| Formula | Space group | System | observed | Method | Remark | Result |
|---|---|---|---|---|---|---|
| FePSe | Pmn21 | - | - | MACE-MPA-0 (machine-learned potential) | doubtful: it relaxed to a cell whose proportions differ from the given one's by over 8% | shear modulus (VRH average) 97.55 GPa; VRH Young's modulus 226.8 GPa; VRH Poisson's ratio 0.163; polycrystalline P-wave velocity 6.127 km s⁻¹; polycrystalline transverse sound velocity 3.889 km s⁻¹; elastic Debye temperature θD 525.5 K |
| Hf2ZrSe4Te2 | P3m1 | at a pressure of 3 GPa | - | HSE06 | - | calculated band gap Eg 0.00 eV |
| TiMoS3Se | P3m1 | - | - | optPBE-vdW | - | density of states within about 0.2 eV of the Fermi energy 0.396 states/eV per atom |
| CoCu2Al | Pmmm | - | - | HSE06 | - | density of states within about 0.2 eV of the Fermi energy 0.265 states/eV per atom; avg. Fermi velocity vF 5.529 10⁵ m/s |
| KClF2 | R-3m | - | - | HSE06 | - | calculated min. direct gap 5.276 eV |
| ScInGaN3 | P3m1 | - | - | MACE-MPA-0 (machine-learned potential) | - | lowest optical phonon frequency at Γ (imaginary shown as negative) 86.21 1/cm |
| Cd2SnGeN4 | I-4 | - | - | LDA | - | volume 13.7 Å3/atom |
| SrGa3Al4 | P4/mmm | - | - | vdW-DF-cx | - | volume 20.5 Å3/atom |
| Ti3Co2Ni3 | P-62m | - | - | r2SCAN+rVV10 | - | ΔEf -0.26 eV atom⁻¹ |
| AlAsSiSe | P3m1 | - | - | r2SCAN+D3(BJ) | - | volume 23.9 Å3/atom |
| orthorhombic antimony(III) selenide | - | -1% isotropic strain within the (010) plane | unstrained Sb2Se3 (orthorhombic Pbnm, Pnma): highest zone-centre phonon = 213.3 cm⁻¹ (single crystal, Raman spectroscopy) | r2SCAN+D3(BJ) | without LO-TO splitting | top zone-centre optical mode 230 1/cm |
| InGa3PSb3 | P3m1 | - | - | PET-MAD-S 1.6 (machine-learned potential) | without LO-TO splitting | top zone-centre optical mode 339 1/cm |
| TiTa2Ru | Immm | - | - | PET-MAD-S 1.6 (machine-learned potential) | - | lowest optical phonon frequency at Γ (imaginary shown as negative) 139.8 1/cm |
| Sr3As2P | P-62m | - | - | HSE06 | - | calculated band gap Eg 0.73 eV |
| Y2ZrC3 | I4/mmm | - | - | BEEF-vdW | - | density of states within about 0.2 eV of the Fermi energy 0.626 states/eV per atom |
| Nb4Ni | Fmmm | at a pressure of 8 GPa | - | PBEsol | - | volume 15.4 Å3/atom |